Simulation summary

## tetragonal perovskite lead titanium oxide, -3% biaxial strain in the (001) plane
SCAN results
volume: 13 Å³/atom
experimental value: unstrained PbTiO3 (P4mm): volume 12.67 Å³/atom (158 K, diffraction)

## manganese dioxide (P42nm)
r2SCAN results
largest spin moment on one atom: 2.700 μB
experimental value: MnO2 (rutile, P42/mnm): ordered moment 2.34 μB (for Mn, neutron scattering)

## nickel monosilicide (Pmmn)
PBEsol results
longest distance from Ni to its first shell of neighbours: 2.646 Å

## HfWNb2O8 (Pmmm)
PBE results
formation energy: -2.5 eV/atom

## PbSnP2 (R3m), on the lattice of PbSnAs2
PBE+D3(BJ) results
mean distance to the nearest neighbour: 2.599 Å
mean distance from the P site to its first shell of neighbours: 2.665 Å

## ordered Sn0.5Si1.5GeC (Pm), -1.6% biaxial strain in the (010) plane
SevenNet-0 (machine-learned potential) results
volume: 16 Å³/atom

## gallium sesquisulfide (Imm2), at 2 GPa
LDA results
lowest optical phonon at the zone centre (negative if imaginary): 80.56 cm⁻¹
mean electronic relative permittivity: 6.834
long-wavelength refractive index (mean over directions): 2.614
experimental value: Ga2S3 (γ, F-43m) at ambient pressure: electronic permittivity 5.8 (298 K, infrared reflectivity)

## Si2GeP4 (P21/m), +3% uniaxial strain along [001]
PBE results
volume: 23 Å³/atom

## ordered Zr0.2Ti0.8N (I4/m)
MACE-MPA-0 (machine-learned potential) results
shear modulus (Hill average): 136.8 GPa
Young's modulus (Hill average): 346.1 GPa
elastic constant C11: 466.6 GPa
elastic constant C12: 146.7 GPa
elastic constant C13: 120.3 GPa
elastic constant C33: 501.2 GPa

## SnBiSbTe4 (I-4m2)
LDA results
lowest optical phonon at the zone centre (negative if imaginary): -76.29 cm⁻¹

## NbCrAlC (P-6m2), +0.8% biaxial strain in the (11-20) plane
optB88-vdW results
density of states within about 0.2 eV of the Fermi level: 0.715 states/eV per atom
energy relative to the unstrained cell: 1.775 meV/atom
mean in-plane stress, positive in tension: 2.706 GPa

## NaCaAsO4 (Pnma)
PET-OMat-S (machine-learned potential) results
lowest optical phonon at the zone centre (negative if imaginary): 78.36 cm⁻¹